Q: What does GGA-PBEsol give for La2ReO5 (No. 87) (uniaxially strained by -0.5% along [110])?
A: The calculated Eg^dir is 1.028 eV.

Q: What does GW (G₀W₀@PBEsol) give for epsilon-FeSi?
A: The calculated Eg^dir is 0.267 eV.
As measured, it has a smallest direct gap of 0.07 eV (cubic FeSi (B20), single crystal, 7 K, spectroscopic ellipsometry).

Task: estimate the HSE result for Hf2SnGeO8 (P2/m).
Answer: calculated Eg^dir 3.707 eV

Task: estimate the HSE06@PBE result for LiF (Fm-3m) (-0.8% uniaxial strain along [001]).
Answer: calculated Eg^dir 11.50 eV
In the lab, unstrained LiF (Fm-3m) shows a band gap of 13.6 eV (direct, at zone centre).

Q: What does GW (G₀W₀@PBE) give for Na2PtH6 (No. 225) (under biaxial strain of +3% in the (001) plane)?
A: The calculated Eg^dir is 6.559 eV.

Task: estimate the GW (G₀W₀@PBE) result for Al2AsSb (No. 160).
Answer: calculated Eg^dir 1.389 eV

Task: estimate the mBJ result for Mg2Zn3O5 (No. 44) (under biaxial strain of +1.5% in the (010) plane).
Answer: calculated Eg^dir 3.196 eV
As measured, Zn0.6Mg0.4O (alloy, wurtzite, P63mc) has an optical gap of 4.35 eV (film, 298 K, approximate, excitonic absorption edge, barrier layers, optical transmittance).

Task: estimate the HSEsol result for Pb2ZrTiO6 (No. 99) (under biaxial strain of -3% in the (100) plane).
Answer: calculated Eg^dir 3.860 eV